* Ca2LuBiO6 (R-3): r2SCAN+rVV10 (remark: without LO-TO splitting) highest phonon wavenumber at q = 0 (without LO–TO splitting) 672 cm^-1
* TlCuSe (Pnma), temperature: 300: Boltzmann equation in PET-MAD, on a structure that the potential relaxed and DFT didn't average κL at 300 K (MLIP, BTE) 0.66 W/mK, κL along the highest-κL direction (BTE, MLIP, 300 K) 0.83 W/mK, smallest eigenvalue of κ_lat (ML potential, phonon BTE, T = 300 K) 0.41 W/mK, κL,max/κL,min at 300 K (MLIP, BTE) 2.02, mean phonon thermal conductivity κph at 300 K for isotopically pure material (Boltzmann transport, machine-learned force field) 0.67 W/mK, mean relative phonon linewidth at 300 K (BTE, machine-learning potential) 6.4 % [observed: TlCuSe (P4/nmm): thermal conductivity 0.7 W/(m K) (polycrystal, 295 K, laser flash with Dulong-Petit heat capacity)]